First-principles data

Experimentally, unstrained WB (I41/amd) has a volume of 10.27 Å³/atom (diffraction). We ran HSE06 hybrid DFT on beta-tungsten monoboride (-1.2% uniaxial strain parallel to [010]) and found that its volume per atom is 10.2 Å3/atom. When EuZn2GaSi in I4mm is calculated with TM, the volume per atom is 17.8 Å3/atom. When InAgAu$_4$ in C2/m (-0.8% uniaxial strain parallel to [001]) is calculated with DFT-LDA, the volume per atom is 17.2 Å3/atom. We ran r2SCAN meta-GGA on AlSc$_3$O in Pmmm and found that its volume per atom is 17.1 Å3/atom. When Zr$_4$CN$_3$ in Pmmm is calculated with HISS, the volume per atom is 12.1 Å3/atom. When Be3HgTe4 in P-43m (-3% biaxial strain in the (110) plane) is calculated with DFT-LDA, the volume per atom is 23.3 Å3/atom. We ran r2SCAN meta-GGA on AgBr$_3$ in R$\bar{3}$m and found that its volume per atom is 31.4 Å3/atom. When Ir$_2$LaB$_2$N in I4/mmm (+1.6% uniaxial strain parallel to [001]) is calculated with optB88-vdW, the volume per atom is 13.2 Å3/atom.